Benchmark for LiNdGeO4 (Pbcn)

Volume
- calculated, DFT-r2SCAN: 11.77 Å³/atom
- calculated, DFT-HSE06: 11.74 Å³/atom
- expt.: 11.72 Å³/atom (diffraction)